DFT results

1. SrHN (space group Cmcm), (100) surface, 12.9 Å film: SCAN calculated smallest direct gap 1.137 eV
2. SrTe (space group P6₃/mmc, hexagonal), (11-20) facet, 11.5 Å thick: optPBE-vdW calculated smallest direct gap 1.785 eV [expt.: bulk SrTe (Fm-3m): smallest direct gap 3.6 eV (optical spectroscopy)]
3. Cu₂HgIn₂S₅ (space group Cm, monoclinic), (010) facet, 7.9 Å thick: HISS calculated smallest direct gap 1.896 eV
4. PdN₂O₆ (space group P2₁/c, monoclinic), freestanding sheet, 1L nanosheet: hybrid DFT (HSE06) calculated smallest direct gap 3.653 eV, hole mass (harmonic mean over directions) 2.760 m_e